Relaxed structures from a DFT study of Hf on Ge's site in GeSi (F-43m)

They can include metastable forms and reference structures, such as a clean host or a free molecule. Learned potentials proposed many of the starting structures, and made any amorphous part.

A periodic cell (Ge26HfSi27, charge -1, net moment 1 μB), relaxed in DD-RSH-CAM with forces of up to 0.11 eV/Å left:
54
Lattice="-8.3202 0 8.3202 0 8.3202 8.3202 -8.3202 8.3202 0" pbc="T T T"
Ge -5.538 2.786 2.787
Ge -11.067 8.305 2.794
Si -6.979 6.982 4.086
Si -4.167 4.231 4.155
Si -9.705 9.764 4.158
Ge -2.776 2.834 5.547
Ge -5.541 5.655 5.505
Ge -8.328 8.345 5.535
Ge -11.058 5.511 5.582
Ge -13.844 8.302 5.574
Ge -8.266 2.704 5.721
Si -6.887 4.264 6.909
Si -9.699 6.964 6.943
Si -4.158 7.006 6.918
Si -6.926 9.716 6.936
Si -12.482 9.761 6.937
Si -9.686 12.525 6.946
Hf -1.239 7.101 7.076
Ge -5.599 2.791 8.308
Ge -8.305 5.581 8.337
Ge -11.106 8.345 8.316
Ge -5.517 8.355 8.348
Ge -8.309 11.105 8.331
Ge -10.925 2.702 8.377
Ge -11.214 13.832 8.443
Si -15.587 9.737 9.379
Si -12.557 6.983 9.662
Si -6.916 6.973 9.727
Si -9.702 9.715 9.717
Si -4.112 9.738 9.737
Si -6.927 12.501 9.716
Si -9.601 15.354 9.694
Si -9.736 4.266 9.753
Si -12.537 12.402 9.778
Ge -14.105 8.4 10.857
Ge -8.335 2.796 11.041
Ge -11.138 5.656 11.103
Ge -8.294 8.351 11.13
Ge -11.079 11.064 11.147
Ge -8.376 13.821 11.111
Ge -13.839 13.903 11.112
Si -12.608 9.647 12.349
Si -15.173 12.4 12.413
Si -9.715 6.994 12.491
Si -6.906 9.736 12.535
Si -12.433 15.256 12.525
Si -9.662 12.396 12.584
Ge -16.511 13.816 13.744
Ge -11.071 8.635 13.899
Ge -13.813 11.063 13.88
Si -12.377 12.397 15.297
Si -15.27 15.339 15.348
Si -9.056 9.627 15.91
Ge -13.85 13.818 16.585

A periodic cell (Ge26HfSi27, charge -2), relaxed in DD-RSH-CAM with forces of up to 0.11 eV/Å left:
54
Lattice="-8.3202 0 8.3202 0 8.3202 8.3202 -8.3202 8.3202 0" pbc="T T T"
Ge -5.529 2.787 2.804
Ge -11.043 8.299 2.776
Si -6.956 6.979 4.101
Si -4.156 4.232 4.179
Si -9.717 9.766 4.172
Ge -5.539 5.646 5.528
Ge -8.324 8.343 5.538
Ge -2.764 2.843 5.585
Ge -11.061 5.516 5.576
Ge -13.855 8.275 5.584
Ge -8.286 2.696 5.7
Si -6.897 4.237 6.909
Si -9.694 6.957 6.949
Si -12.488 9.749 6.938
Si -6.923 9.719 6.943
Si -4.186 7.013 6.95
Hf -1.266 7.067 7.044
Si -9.645 12.546 6.952
Ge -5.631 2.747 8.316
Ge -8.305 5.561 8.343
Ge -11.103 8.34 8.324
Ge -8.296 11.109 8.342
Ge -10.951 2.701 8.362
Ge -5.525 8.358 8.365
Ge -11.214 13.861 8.466
Si -15.646 9.663 9.366
Si -12.55 6.982 9.684
Si -6.914 6.963 9.732
Si -9.693 9.714 9.722
Si -4.115 9.744 9.746
Si -6.913 12.508 9.729
Si -9.506 15.413 9.665
Si -9.747 4.248 9.753
Si -12.535 12.39 9.751
Ge -14.089 8.419 10.879
Ge -8.344 2.767 11.027
Ge -11.126 5.655 11.12
Ge -8.285 8.341 11.134
Ge -11.076 11.068 11.144
Ge -8.363 13.844 11.112
Ge -13.823 13.886 11.099
Si -12.573 9.637 12.371
Si -15.169 12.378 12.384
Si -9.674 6.98 12.498
Si -6.903 9.729 12.54
Si -12.428 15.264 12.51
Si -9.656 12.414 12.567
Ge -16.485 13.787 13.723
Ge -11.079 8.614 13.944
Ge -13.808 11.058 13.872
Si -12.392 12.411 15.295
Si -15.315 15.316 15.361
Si -9.093 9.624 15.877
Ge -13.85 13.835 16.587

A periodic cell (Ge26HfSi27, charge -4), relaxed in DD-RSH-CAM:
54
Lattice="-8.3202 0 8.3202 0 8.3202 8.3202 -8.3202 8.3202 0" pbc="T T T"
Hf -7.065 7.036 1.253
Si -4.187 4.2 4.135
Si -6.976 6.978 4.136
Si -9.746 9.745 4.124
Ge -2.783 2.807 5.541
Ge -5.573 5.602 5.514
Ge -8.356 8.332 5.512
Si -6.938 4.174 6.871
Si -9.724 6.947 6.916
Si -4.148 6.951 6.901
Si -12.513 9.745 6.903
Si -6.953 9.715 6.912
Si -9.72 12.54 6.92
Ge -5.625 2.749 8.309
Ge -8.34 5.521 8.299
Ge -11.128 8.328 8.29
Ge -5.543 8.325 8.313
Ge -8.354 11.102 8.29
Ge -2.748 5.613 8.357
Si -15.695 9.662 9.263
Si -9.666 15.729 9.282
Si -9.771 4.175 9.699
Si -6.952 6.931 9.691
Si -12.507 6.973 9.663
Si -9.73 9.714 9.693
Si -4.164 9.747 9.713
Si -12.496 12.484 9.669
Si -6.949 12.462 9.666
Ge -8.338 2.75 11.014
Ge -2.766 8.297 11.043
Ge -5.55 5.538 11.089
Ge -11.13 5.602 11.068
Ge -8.327 8.328 11.104
Ge -13.867 8.514 11.095
Ge -11.112 11.101 11.1
Ge -5.575 11.123 11.064
Ge -8.53 13.829 11.074
Si -9.74 6.951 12.495
Si -6.921 9.749 12.48
Si -15.291 12.486 12.463
Si -12.488 15.275 12.474
Si -12.399 9.681 12.565
Si -9.69 12.394 12.576
Ge -13.866 11.1 13.848
Ge -8.283 5.616 13.896
Ge -5.593 8.299 13.882
Ge -11.099 13.858 13.851
Ge -10.934 8.39 14.031
Ge -8.351 10.935 14.002
Si -12.378 12.393 15.258
Si -15.673 15.73 15.302
Si -9.217 9.242 15.757
Ge -13.871 13.82 16.434
Ge -10.961 10.934 16.607
